Simulation summary

We ran PBE on the (100) facet of lithium calcium germanate (Li2CaGeO4) (I-42m, no. 121) (film thickness 5.1 Å) (remark: doubtful: it includes the strain energy of another functional's geometry) and found that its surface energy γ is 0.89 J/m².
We ran PBE on a neutral tin vacancy defect in Ag3Cu3AlSn (Pm, no. 6) (32-atom supercell, elemental reference states) (remark: doubtful) and found that its defect formation enthalpy ΔH_f is 1.06 eV.
We ran LDA on a neutral nitrogen vacancy defect (next to 2 Al, 3 In and 1 Sc) in Sc3In3AlN7 (Cm, no. 8) (28-atom supercell, elemental reference states) (remark: doubtful: it includes the strain energy of another functional's geometry) and found that its defect formation enthalpy ΔH_f is 2.81 eV.
We ran HSE06@PBE on zirconium(II) iodide (ZrI2) (Pmn21, no. 31) and found that its theoretical energy band gap is 0.65 eV. Experiment gives it a band gap of 0.1 eV (β (WTe2 type), approximate, electrical).
We ran PBEsol on the (010) surface of Ti3SeS2 (Cm) (4.9 Å film) and found that its vacuum work function is 4.00 eV.
When TaMo2Cu2Al6 (Cm, no. 8) is calculated with r2SCAN, the DOS within ~0.4 eV of E_F is 0.425 states/eV per atom.
When the (0001) facet of hexagonal lanthanum trichloride (P63/m, no. 176) (film thickness 4.3 Å) is calculated with PBEsol, the surface energy γ is 0.18 J/m².
We ran PBEsol on fcc cobalt metal and found that its DOS within ~0.2 eV of E_F is 1.140 states/eV per atom, its Fermi-surface average of v_F is 3.760 10⁵ m/s, its degree of spin polarisation around E_F is -73.15 % and its maximum local spin moment is 1.668 Bohr magnetons. Experiment gives Co (cubic close-packed (fcc), nanocrystalline, Fm-3m) an ordered moment of 1.8 μB (film, 21.6 nm, for Co, 300 K, SQUID magnetometry).
When fluorine substituting for carbon in HfWCN (P3m1, no. 156) (1-in-9 replacement) is calculated with PET-MAD-S 1.6 (machine-learned potential), the substitutional energy is -0.14 eV.
When a neutral Co-on-Ru antisite in Ru2CoNiAl4 (R-3m) (32-atom cell, from the pure elements) is calculated with PBE, the defect formation enthalpy ΔH_f is 0.32 eV.
We ran PET-OMat-S+D3(BJ) (machine-learned potential) on phosphorus substituting for sulfur (site 1 of 5) in Sn3S5Se (P3m1, no. 156) (1-in-20 replacement) and found that its substitutional energy is 1.89 eV.
We ran rev-vdW-DF2 on a 2D slab of ordered GaTe0.5Se0.5 (P63mc, no. 186) (3 layers thick) (remark: doubtful) and found that its electron affinity χ is 5.13 eV.
When a (001) slab of calcium dichloride (CaCl2) (ca. 10 Å thick, outermost calcium exchanged for magnesium) is calculated with HSE06@PBE, the electron affinity χ is 2.13 eV.
When the (110) facet of beta1-Cu3Al (Fm-3m, no. 225) (film thickness 4.1 Å) is calculated with LDA, the vacuum work function is 4.79 eV.
We ran r2SCAN on the (010) facet of TiSi2-type titanium digermanide (film thickness 10.7 Å) and found that its DOS within ~0.2 eV of E_F is 0.460 states/eV per atom.
When a 2D slab of ordered Zr0.5Ti0.5Se2 is calculated with PBE+SOC (remark: doubtful: the average over energy may be far from the value at the Fermi level itself, and can even change the other way), the DOS within ~0.4 eV of E_F is 0.199 states/eV per atom.
We ran PBEsol on P substituting for Ge (next to 4 Si) in Si7C3Ge4 (R3m) (8.33% P) and found that its DOS within ~0.4 eV of E_F is 0.158 states/eV per atom.
We ran PBE on a neutral Sn vacancy (next to 2 Si and 2 Sn) in Si3GeSn2 (Imm2) (30-atom cell) and found that its average nearest-neighbor outward relaxation at the defect site is -0.446 Å and its maximum host-atom displacement Δr_max is 0.568 Å.
We ran r²SCAN+D3(BJ) on ordered MoSe1.75S0.25 (R3m, no. 160) and found that its mean atomic volume is 20.1 Å^3/atom.
When a neutral hafnium vacancy defect (site 2 of 2) in Hf3NbC4 (R-3m, no. 166) (periodic cell with 32 atoms) is calculated with r²SCAN+rVV10, the DOS within ~0.4 eV of E_F is 0.270 states/eV per atom.
When indium substituting for germanium in SiGeN2O (P21, no. 4) (1-in-6 replacement) is calculated with PBEsol (remark: doubtful: it includes the strain energy of another functional's geometry), the substitutional energy is 2.59 eV.
When the (100) facet of tetragonal zirconium(IV) oxide (film thickness 7.2 Å) is calculated with HSE06@PBE, the theoretical energy band gap is 5.40 eV. Measurements on bulk ZrO2 (tetragonal, P42/nmc) find a band gap of 5.8 eV.
We ran PBE on sphalerite-type cadmium(II) selenide and found that its heat of formation is -0.62 eV/atom. Measurements on CdSe (α, P63mc) find a formation enthalpy of -136.6 kJ/mol, or -0.7079 eV/atom (298.15 K, emf).
When fluorite-type strontium difluoride is calculated with PBEsol, the electron effective mass is 0.51 m_e.